Calculated properties

formula & symmetry & case & theory & remark & calculated band gap [eV] & expt. \\
\hline
MoHg₅Se₂ & P-3m1 & - & r2SCAN+rVV10 & - & 0.0 & - \\
AuPbBi & F-43m & - & r2SCAN & - & 0.0 & - \\
zinc orthoborate & Pnnm & - & G0W0 with spin-orbit coupling & - & 5.6 & - \\
mercury(I) sulfate & C2 & - & HSE06 & - & 3.8 & - \\
Ba₂CrS₂Br₂ & I4/mmm & - & r2SCAN+rVV10 & - & 1.4 & - \\
TlAg3Se2 & C2/m & - & HSE06 & - & 1.1 & - \\
RbNaO & P4/nmm & - & r2SCAN+rVV10 & - & 3.0 & - \\
α-BaTi(PO₄)₂ & - & - & HSE06 & - & 4.5 & BaTi(PO4)2 (phase not stated): band gap 3.8 eV (298 K) \\
Sr2RuH6 & Fm-3m & - & DD-r2SCANH with spin-orbit coupling & - & 4.6 & - \\
NbOs3 & Pm-3m & - & r2SCAN & - & 0.0 & - \\
KBS₃ & Cc & - & HSE06 & - & 3.3 & - \\
terbium niobate & C2/c & - & HSE06 & 4f levels left out & 5.2 & - \\
ordered In₀.₅Ga₀.₅S & R3m & start: r²SCAN & GW (G0W0 from r2SCAN) & - & 2.3 & - \\
Ca₂BCF₃ & Cmce & - & HSE06 & - & 1.8 & - \\
TlGeCl3 & P21/m & - & HSE06 & - & 4.0 & - \\
CsZrAu₄ & P6/mmm & - & r2SCAN & - & 0.0 & - \\
LiCa2SbTe4 & I4/mmm & - & rev-vdW-DF2 & - & 0.0 & - \\
WMoO6 & P21/m & - & r2SCAN+D4 & - & 0.0 & - \\
Ba2SrNbO5(OH) & P1 & - & DD-r2SCANH with spin-orbit coupling & - & 6.3 & - \\
ScNbTe₂ & P-6m2 & - & HSE06 & - & 0.0 & - \\
Li2ZrTeO6 & R3 & - & HSE06 & - & 5.0 & band gap 4.08 eV \\
NaPb₃S₄ & Pm-3m & - & r2SCAN & - & 0.0 & - \\
Sr2YTaO6 & P21/c & - & HSE06 & - & 5.5 & band gap 4.7 eV (powder, diffuse reflectance) \\
KAlSiTe4 & P4/nbm & - & DD-r2SCANH with spin-orbit coupling & - & 2.0 & - \\
Li2B3N3Br2 & P321 & - & rev-vdW-DF2 & - & 3.7 & - \\
FrUTaO₆ & P2₁ & - & r2SCAN & - & 2.0 & - \\
KScSeS & R-3m & - & HSE06 & - & 2.1 & - \\
Cs2S2O7 & C2 & - & r2SCAN & - & 5.7 & - \\
TlAcSe2 & R-3m & - & HSE06 & - & 2.5 & - \\
Li₉Cr₂F₁₅ & P-1 & - & r2SCAN+U & - & 4.2 & - \\
Hg₃AsSe₄Br & P6₃mc & - & HSE06 & - & 1.9 & band gap 2.1 eV (optical absorption) \\
inverse perovskite lithium barium fluoride & - & - & HSE06 & - & 8.8 & band gap 9.8 eV \\